Calculated properties

With HSE06, we obtain for Ba7SnB6O18 in R-3 a computed band gap of 5.43 eV.

With r2SCAN, we obtain for NbFe2Ge in Fm-3m a computed band gap of 0.00 eV.

Calculations on Ba2NiWO6 (barium nickel tungstate) in Fm-3m with HSE06 yield a computed band gap of 4.54 eV. Experimentally, Ba2NiWO6 (Fm-3m) has a band gap of 3.2 eV (powder, UV-visible diffuse reflectance).

Calculations on Zr2Br3Cl3 in P-62m with HSE06 yield a computed band gap of 1.03 eV.

Calculations on Ga3Pt4La2Sb in P-4m2 with r2SCAN yield a computed band gap of 0.00 eV.

Calculations on Ag2Hf(PO4)2 in P-3 with HSE06 yield a computed band gap of 4.74 eV.

With r2SCAN, we obtain for Al6Ga2Ag in C2/c a computed band gap of 0.00 eV.

With HSE06, we obtain for cubic strontium titanium trioxide in Pm-3m a computed band gap of 3.34 eV. In experiments on SrTiO3 (Pm-3m), the band gap is 3.2 eV (powder, photoelectrochemical photocurrent spectrum).

Calculations on Co2YB2 in C2/c with r2SCAN yield a computed band gap of 0.00 eV.

With HSE06, we obtain for NaInW2O8 (sodium indium double tungstate) in P2/c a computed band gap of 4.78 eV.

Calculations on Np2LaNa3Te6 in C2/m with HSE06 yield a computed band gap of 1.30 eV.

Calculations on MnRhAsO in P4/nmm with HSE06 yield a computed band gap of 0.00 eV.

With r2SCAN, we obtain for MoHf2Si2 in P4/mbm a computed band gap of 0.00 eV.

With r²SCAN+rVV10, we obtain for RhFr2O3 in Cmcm a computed band gap of 0.61 eV.

Calculations on AsP2BrO8 in C2/m with HSE06 yield a computed band gap of 3.02 eV.

With HSE06, we obtain for MnSr2F6 in P42/mnm a computed band gap of 5.05 eV.

With HSE06, we obtain for YbSiF7 in P21 a computed band gap of 6.27 eV.

Calculations on Ca(H2PO2)2 in C2/c with HSE06 yield a computed band gap of 7.13 eV.

With r2SCAN, we obtain for In7Cu3 in Im-3m a computed band gap of 0.00 eV.

With HSE06, we obtain for hematophanite (Fe3Pb4O8Cl) a computed band gap of 2.92 eV.

Calculations on B20 RhSi in P213 with r2SCAN yield a computed band gap of 0.00 eV.

With HSE06, we obtain for YHfIrO6 in P-31c a computed band gap of 1.50 eV.

Calculations on ZnInGaTe2Se2 in C2 with HSE06 yield a computed band gap of 1.75 eV.

Calculations on Tl2Pd in I4/mcm with r2SCAN yield a computed band gap of 0.00 eV. Measurements on it find a band gap of 0 eV (C16, a metal, no gap).